Measurements on PtTe (R-3m) find a highest zone-centre phonon of 185.1 cm⁻¹ (film, Raman). Calculations on PtTe (R-3m) (+0.8% biaxial strain in the (0001) plane) with rVV10 (remark: without LO-TO splitting) yield a highest Γ-point phonon frequency of 159 1/cm.

Calculations on cubic RhIn2 (#225) with HISS (remark: without LO-TO splitting) yield a highest Γ-point phonon frequency of 168 1/cm.

With PET-OMat-S (machine-learned potential), we obtain for NiPt3Co4 (C222) (remark: without LO-TO splitting) a highest Γ-point phonon frequency of 233 1/cm.

With DFT-r2SCAN, we obtain for tetragonal Mg2BeZnSe4 (#121) (remark: without LO-TO splitting) a highest Γ-point phonon frequency of 452 1/cm.

With PET-OMat-S (machine-learned potential), we obtain for YVB4 (P6/mmm) (remark: without LO-TO splitting) a highest Γ-point phonon frequency of 787 1/cm.

With DFT-HSE06, we obtain for tetragonal CdMnP (#129) (remark: without LO-TO splitting) a highest Γ-point phonon frequency of 297 1/cm.

Calculations on rhombohedral Zn5SSe2Te2 (#160) with Stillinger-Weber (force field) (remark: without LO-TO splitting) yield a highest Γ-point phonon frequency of 417 1/cm.

Calculations on rhombohedral CaLa2TiO6 (#146) (in the unit cell of CaLa2HfO6) with DFT-PBEsol (remark: without LO-TO splitting) yield a highest Γ-point phonon frequency of 610 1/cm.

Calculations on orthorhombic CdHg2ZnTeS3 (#38) (strained +2.25% in shear between [010] and [001]) with PET-MAD-S 1.6 (machine-learned potential) (remark: without LO-TO splitting) yield a highest Γ-point phonon frequency of 286 1/cm.

Calculations on Nb3Au2 (I4/mmm) (-1.5% uniaxial strain along [100]) with DFT-HSE06 (remark: without LO-TO splitting) yield a highest Γ-point phonon frequency of 255 1/cm.

With DFT-PBEsol, we obtain for tetragonal MgAg2SnSe4 (#111) (remark: without LO-TO splitting) a highest Γ-point phonon frequency of 281 1/cm.

Measurements on LiI (Fm-3m) find a highest zone-centre phonon of 144 cm⁻¹ (film, far-infrared transmission). With rVV10, we obtain for trigonal LiI (#164) (uniaxial strain ∥ [1-100]: +1%, transverse dimensions constant) (remark: without LO-TO splitting) a highest Γ-point phonon frequency of 285 1/cm.